r2SCAN gives CoNiCu4Al4 intermetallic (Cm, no. 8) (+0.5% [001] uniaxial strain) a longest Co–neighbour distance in the first coordination sphere of 2.730 Å and an average Poisson strain of -0.142 %.
r2SCAN predicts that Sc2Ti3N4 (P-3m1) (remark: doubtful) has an average DOS within approximately ±0.2 eV of the Fermi level of 0.385 states/eV per atom.
PBEsol gives PuGaSn intermetallic (P6/mmm, no. 191) a volume per atom of 22.1 Å3/atom.
PBEsol gives InPbIO6 (P312, no. 149) a calculated lowest direct band-gap energy E_dir of 1.820 eV.
r2SCAN predicts that AuCu5 intermetallic (Pmmn, no. 59) has an average DOS within approximately ±0.4 eV of the Fermi level of 0.285 states/eV per atom.
PBEsol predicts that CoPtNi2Si5 (cobalt platinum nickel silicide) (Imm2, no. 44) has a ΔEf of -0.45 eV per atom.
vdW-DF predicts that Pt5NiP (platinum nickel phosphide) (P4/mmm, no. 123) has an average DOS within approximately ±0.4 eV of the Fermi level of 1.000 states/eV per atom and a largest atomic spin magnetic moment of 0.783 μB.
BEEF-vdW gives Ti3Au3Zn3Al2Ga (P-1, no. 2) (P-1 configuration, 44% heteroatomic pairs) (remark: doubtful: it includes the strain energy of another functional's geometry) an energy relative to the P-1 ordering with 67% unlike pairs of -1.143 meV per atom.
vdW-DF3-opt1 predicts that CdIn4P4S (R3m, no. 160) has a calculated lowest direct band-gap energy E_dir of 0.338 eV.
r2SCAN predicts that Ba5AuZn4 intermetallic (P4/mmm, no. 123) (-1.5% [100] uniaxial strain) has a c of 20.62 Å, a theoretical density of 5.735 g/cm³, an average nearest-neighbor distance of 3.491 Å, a shortest center-to-vertex distance in the Au coordination polyhedron of 3.460 Å, a longest Au–neighbour distance in the first coordination sphere of 3.460 Å and an average Poisson strain of 0.372 %.
PBEsol predicts that tetragonal zinc phosphide (under 5 GPa pressure) (remark: doubtful: the gap is so narrow that the bands may be inverted) has a hole effective mass (harmonic mean over directions) of 0.219 m_0.
HISS gives ordered CoRuGe0.5Si0.5 (P4mm, no. 99) (remark: doubtful: the cell isn't fully relaxed) a magnetic moment of 0.98 μ_B/atom.
r2SCAN gives Zr2MnRh intermetallic (Cmmm, no. 65) a calculated energy band gap of 0.00 eV.
WC predicts that Ca2Cu2ZnO2S2 (I4/mmm) (+3% biaxial strain in the (100) plane, other dimensions held) has a calculated lowest direct band-gap energy E_dir of 0.900 eV.
r2SCAN gives Zr2AlO (P63/mmc) (on the lattice of Ti2AlO) an average DOS within approximately ±0.2 eV of the Fermi level of 0.457 states/eV per atom, a G_Hill of 126.5 GPa, a Young's modulus E in the Hill approximation of 336.6 GPa, an elastic stiffness constant C11 of 433.7 GPa, an elastic stiffness constant C12 of 228.3 GPa and an elastic stiffness constant C13 of 303.1 GPa.
SevenNet-0 (machine-learned potential) predicts that Zn2SnSe4 (zinc tin selenide) (I-42m, no. 121) has an elastic stiffness constant C44 of 19.41 GPa, a VRH Poisson's ratio of 0.289, a longitudinal sound velocity vl (polycrystalline) of 3.120 km s⁻¹, a polycrystalline transverse sound velocity of 1.699 km s⁻¹ and a Debye temperature ΘD from the average sound velocity of 188.8 K.
evGW0@r2SCAN predicts that In2Al3NP4 (R3m, no. 160) has a calculated energy band gap of 0.60 eV.
PBEsol+DMFT predicts that D019 trititanium aluminide has a maximum long-time d-shell magnetic moment in the paramagnetic phase of 0.161 μB, a largest unscreened (instantaneous) d-shell local moment of 1.671 μB and a quasiparticle mass enhancement factor m*/mb of 1.224.
PET-OMAD-S+D3(BJ) (machine-learned potential) gives CO2 (R-3c) (at 4 GPa) (remark: without LO-TO splitting) an ω_max(Γ) of 2404 cm^-1. In the lab, CO2 (alpha-CO2 (cubic), Pa-3) shows a highest zone-centre phonon of 2344 cm⁻¹ (film, 65 K, infrared transmission spectroscopy).
PET-OMat-S (machine-learned potential) predicts that FeCo2Zn3 intermetallic (Cmmm, no. 65) (remark: without LO-TO splitting) has an ω_max(Γ) of 260 cm^-1.
r2SCAN gives ordered Sn0.2Si0.8 (I41/amd, no. 141) an elastic stiffness constant C33 of 138.8 GPa, an elastic stiffness constant C44 of 65.12 GPa, a VRH Poisson's ratio of 0.225, an estimated Vickers hardness (empirical correlation) of 8.301 GPa, a longitudinal sound velocity vl (polycrystalline) of 6.776 km s⁻¹ and a polycrystalline transverse sound velocity of 4.037 km s⁻¹.
r2SCAN predicts that KGaOTe (Pmm2, no. 25) has a calculated energy band gap of 0.00 eV.
PBEsol gives Pt (platinum) (R-3m, no. 166) (+2% equibiaxial strain in (0001)) (remark: doubtful) a total energy per atom referenced to zero strain of 12.80 meV per atom.
SevenNet-l3i5 (machine-learned potential) gives Au7Cu2 intermetallic (P-31m, no. 162) a bulk elastic modulus of 132 GPa.